Within HSE06, VSi5C6 (P3m1) is found to have a net magnetic moment μ of 0.08 Bohr magnetons per atom.
YAgGa (P$\bar{6}$m2, #187) was studied in r2SCAN, where its product of resistivity and electron mean free path along the c direction equals 17.64 10⁻¹⁶ Ω m².
In$_2$AlGaP$_3$As (Cm, #8) was studied in PET-OMat-S+D3(BJ) (machine-learned potential), where its cell volume per atom equals 23.4 A^3/atom.
HfZrPt$_2$Se$_4$Te$_4$ (C2/m, #12) was studied in optB88-vdW (remark: doubtful: it includes the strain energy of another functional's geometry), where its ΔH$_{mix}$ relative to HfPtSe$_2$Te$_2$ (P$\bar{3}$m1) and ZrPtSe$_2$Te$_2$ (P$\bar{3}$m1) equals 0.185 meV/atom.
Within HLE17, BaPbF$_6$ (R$\bar{3}$, #148) (sheared by +4.5% between the [1$\bar{1}$00] and [0001] axes) is found to have a calculated band gap E$_g$ of 3.97 eV.
Within AM05, CsLiCdSe$_2$ (I$\bar{4}$m2, #119) is found to have a cell volume per atom of 28.5 A^3/atom.
BeMgSn$_2$As$_4$ (I$\bar{4}$2m, #121) was studied in PBEsol, where its cell volume per atom equals 24.5 A^3/atom.
Pt$_4$Zn (I4/m, #87) was studied in HISS, where its second-order elastic constant C$_{33}$ equals 306.0 GPa, its second-order elastic constant C$_{44}$ equals 96.52 GPa, its Hill-averaged Poisson ratio equals 0.375, its longitudinal sound velocity v$_l$ (polycrystalline) equals 4.134 km/s, its polycrystalline shear wave velocity equals 1.851 km/s and its Debye temperature from elastic wave velocities equals 253.1 K.
Within r²SCAN+D3(BJ), La$_5$YCl$_6$ (Cm, #8) is found to have a calculated band gap E$_g$ of 0.00 eV.
Within HSE06, TaPt$_2$ (Immm, #71) is found to have a polycrystalline shear wave velocity of 2.399 km/s and a Debye temperature from elastic wave velocities of 319.5 K.
Within r2SCAN, YTlSSe (P$\bar{6}$m2, #187) (uniaxial strain ∥ [0001]: -3.6%, transverse dimensions constant) is found to have a static ε$_r$ of 18.6.
YCo$_2$P$_2$ (I4/mmm, #139) was studied in PBEsol (remark: without LO-TO splitting), where its highest-frequency Γ mode without LO–TO splitting equals 397 1/cm.
MgCo3Mn6O16 (P3m1) was studied in HSE06 (remark: not the ground state), where its net magnetic moment μ equals 1.04 Bohr magnetons per atom.
Rb$_2$NaRhI$_2$Br$_4$ (C2/m, #12) was studied in HSE06, where its calculated band gap E$_g$ equals 2.63 eV.
Within PBEsol, delafossite ScCuO$_2$ (R$\bar{3}$m, #166) (under biaxial strain of +1.5% in the (11$\bar{2}$0) plane) is found to have a cell volume per atom of 12.8 A^3/atom. Experiment gives unstrained ScCuO2 (R-3m) a volume of 12.75 Å³/atom (diffraction).
AlIn$_3$P$_3$As (Pm, #6) was studied in PET-OMAD-S (machine-learned potential), where its cell volume per atom equals 24.7 A^3/atom.